Crystal & Symmetry & System & Functional & Remark & Result & experiment \\
\hline
A15 Nb3Sn & Pm-3n & - & PET-OMat-S (machine-learned potential) & - & formation energy -0.2 eV per atom & NbSn0.3333 (alloy, Pm-3n): formation enthalpy -21.59 kJ/mol, or -0.1678 eV/atom (298 K, Knudsen effusion mass spectrometry at high temperature) \\
CaZrP2O8 & C2/m & - & DFT-r2SCAN & - & formation energy -3.0 eV per atom & - \\
orthorhombic calcium yttrium silver selenide (CaYAgSe$_3$) & No. 63 & on the lattice of SrYAgSe3 & DFT (LDA) & - & calculated band gap 1.3 eV & - \\
rhombohedral indium scandium oxide (InScO$_2$) & No. 166 & - & MACE-MPA-0 (machine-learned potential) & without LO-TO splitting & highest zone-center phonon frequency 488 cm⁻¹ & - \\
tetragonal potassium gold selenide (KAuSe$_2$) & No. 127 & -2% biaxial strain in the (100) plane & DFT-r2SCAN & - & lowest optical phonon at the zone centre (negative if imaginary) 22.10 cm⁻¹; mean electronic relative permittivity 7.057; long-wavelength refractive index (mean over directions) 2.656 & - \\
trigonal Fe$_2$PdAl$_3$ intermetallic & No. 164 & - & DFT-HSE06 & - & density of states within about 0.4 eV of the Fermi level 0.206 states/eV per atom; shear modulus (Hill average) 129.0 GPa; Young's modulus (Hill average) 315.2 GPa; Poisson's ratio (Hill average) 0.221; longitudinal speed of sound in a polycrystal 7.285 km/s; transverse speed of sound in a polycrystal 4.359 km/s & - \\
tetragonal Ti$_3$NbCN$_3$ & No. 123 & on the lattice of Ti3HfCN3 & DFT-r2SCAN & - & density of states within about 0.2 eV of the Fermi level 0.404 states/eV per atom & - \\
In3AlN3As & Pm & - & DFT (LDA) & - & calculated band gap 0.0 eV & - \\
cubic zinc gallium nitride (Zn$_3$GaN$_4$) & No. 215 & - & BEEF-vdW & - & volume 12 Å³ per atom & - \\
hexagonal AgCu$_2$Pt intermetallic & No. 187 & - & DFT-PBEsol & - & volume 14 Å³ per atom & - \\
tetragonal Ca$_4$O$_3$S & No. 121 & at 12 GPa & BEEF-vdW & - & volume 16 Å³ per atom & - \\
monoclinic Cu2GeS3 & Cc & - & DFT-r2SCAN & - & volume 18 Å³ per atom & - \\
orthorhombic TaPt$_5$ intermetallic & No. 65 & - & DFT-HSE06 & - & volume 15 Å³ per atom & - \\
Ti2MoRu & Fm-3m & - & WC & - & density of states within about 0.2 eV of the Fermi level 0.947 states/eV per atom; mean Fermi velocity 4.800 10⁵ m/s; shear modulus (Hill average) 74.14 GPa; Young's modulus (Hill average) 198.9 GPa; elastic constant C11 349.2 GPa; elastic constant C12 138.7 GPa & - \\
hexagonal Mo$_3$Rh$_2$Ni intermetallic & No. 187 & - & MACE-MPA-0 (machine-learned potential) & - & lowest optical phonon at the zone centre (negative if imaginary) 60.42 cm⁻¹ & - \\
orthorhombic Ru$_2$CuNi intermetallic & No. 25 & on the lattice of Ru2PtNi & DFT-r2SCAN & - & density of states within about 0.2 eV of the Fermi level 0.979 states/eV per atom; mean Fermi velocity 3.334 10⁵ m/s; Drude plasma energy (mean over directions) 5.292 eV; resistivity times mean free path, ρλ (mean over directions) 7.128 10⁻¹⁶ Ω m² & - \\
tetragonal strontium ruthenium iridium arsenide (SrRuIrAs$_2$) & No. 119 & - & OFR2 & - & volume 20 Å³ per atom & - \\
trigonal lead hafnium tin oxide (Pb$_3$Hf$_2$SnO$_9$) & No. 156 & - & DFT-PBEsol & - & lowest optical phonon at the zone centre (negative if imaginary) 15.89 cm⁻¹; mean electronic relative permittivity 5.873; long-wavelength refractive index (mean over directions) 2.424; birefringence (extraordinary less ordinary index) -0.037 & - \\
Al3NPAs & Imm2 & at 10 GPa & r²SCAN0 & - & calculated band gap 2.4 eV & - \\
orthorhombic potassium silver zirconium sulfide (K$_2$Ag$_2$ZrS$_4$) & No. 21 & - & DFT-PBEsol & - & mean electron effective mass 0.39 electron masses & - \\
orthorhombic calcium tin antimonide (Ca$_2$SnSb$_2$) & No. 71 & - & DFT-PBEsol & - & elastic Debye temperature 240.8 K & - \\
rhombohedral Ca$_2$IrNi intermetallic & No. 160 & - & optB88-vdW & doubtful: it includes the strain energy of another functional's geometry & formation energy -0.3 eV per atom & - \\
trigonal La$_2$O$_2$Te & No. 164 & - & TM & - & hole mass (harmonic mean over directions) 0.556 m_e & - \\
tetragonal iridium nickel indium boride (IrNi$_2$InB) & No. 123 & - & DFT-HSE06 & - & density of states within about 0.4 eV of the Fermi level 0.343 states/eV per atom & - \\
AlRuGa & Cmcm & - & DFT-r2SCAN & - & formation energy -0.6 eV per atom & - \\
monoclinic Na$_2$ZnSnSeTe$_3$ & No. 8 & - & DFT-HSE06 & - & calculated band gap 1.0 eV & - \\
RbCdAsBr3Cl3 & P1 & - & PET-OMAD-S (machine-learned potential) & - & volume 33 Å³ per atom & - \\
Co2NiCdN & P4/mmm & - & PET-OMat-S (machine-learned potential) & - & lowest optical phonon at the zone centre (negative if imaginary) 145.1 cm⁻¹ & - \\
orthorhombic hafnium telluride (HfTe) & No. 62 & - & DFT-HSE06 & - & calculated band gap 0.0 eV & - \\
orthorhombic HfV$_2$Pd$_2$ intermetallic & No. 63 & - & MACE-MPA-0 (machine-learned potential) & - & transverse speed of sound in a polycrystal 1.918 km/s; elastic Debye temperature 257.2 K & - \\
hexagonal InFeO$_3$ & - & at 3 GPa & rSCAN & not the ground state & net magnetic moment 1.0 μB per atom & - \\
cubic MgScCu$_4$ intermetallic & No. 216 & -2% uniaxial strain along [111] & DFT-r2SCAN & - & calculated band gap 0.0 eV & - \\